Computed values

We ran DFT-HSE06 on BeHF (space group P-1, triclinic) and found that its theoretical band gap is 7.3 eV.
When TlNO3 (space group Pnma, orthorhombic) is calculated with DFT-r2SCAN, the electronic dielectric constant is 3.41.
When half-Heusler LiBeBi is calculated with DFT-r2SCAN, the cell volume per atom is 20 Å³/atom.
When spinel Lu2CdS4 is calculated with DFT-PBE, the cell volume per atom is 25 Å³/atom. When it is measured, the volume is 23.41 Å³/atom (diffraction).